Formula & Symmetry & Case & expt. & Theory & Remark & Result \\
\hline
C₇H₃F₂N & P2₁/m, no. 11 & - & - & AK13 & - & theoretical minimum vertical band gap 3.807 eV \\
Cl6 In2 K1 Ti1 & R3, no. 146 & -1% uniaxial strain along [1-100] & - & r2SCAN meta-GGA & - & net magnetic moment μ 0.10 μB per atom \\
Hf1 Ni2 Ru4 Zn1 & Amm2, no. 38 & - & - & mBEEF & - & D(E) averaged from about 0.2 eV below to about 0.2 eV above EF 0.879 states/eV per atom \\
Ca1 Pd1 Sn2 & Cmcm, no. 63 & at 2 GPa & - & r2SCAN meta-GGA & - & largest Ca–ligand distance in the first coordination shell 3.554 Å; dilatation ΔV/V -2.869 % \\
Br6 Sb1 Tl3 & Fm3̄m, no. 225 & - & - & WC & - & me* 0.09 m₀ \\
C₁₆H₄I₄N₄ & P1̄, no. 2 & - & - & PET-OMAD-S+D3(BJ) (machine-learned potential) & - & formation enthalpy 0.19 eV per atom \\
CsCl-type ZnO & - & - & ZnO (P63mc): formation enthalpy = -348.28 kJ/mol (298.15 K) & DFT-LDA & doubtful: it includes the strain energy of another functional's geometry & formation enthalpy -0.98 eV per atom \\
Pb4Zn4S7Se & P3m1 & - & - & DFT (PBEsol) & - & mean atomic volume 25.8 Å³/atom \\
delafossite AgAlO2 & R-3m & - & AgAlO2 (P63/mmc): volume = 11.09 Å³/atom (diffraction) & SCAN & - & mean atomic volume 10.9 Å³/atom \\
Cr2 Ge2 Y1 & I4/mmm, no. 139 & on the lattice of YCr2Si2 & - & DFT (PBEsol) & - & net magnetic moment μ 0.00 μB per atom \\
Bi2 Pr1 Zn3 & P3̄m1, no. 164 & +2.4% biaxial strain in the (0001) plane & - & PBEsol+SOC & - & D(E) averaged from about 0.2 eV below to about 0.2 eV above EF 1.447 states/eV per atom; maximum site-projected spin moment 2.077 μ_B; maximum absolute local orbital moment 2.144 μ_B \\
Co5 Sb5 V4 & I4̄, no. 82 & - & - & r2SCAN meta-GGA & - & mean atomic volume 16.7 Å³/atom \\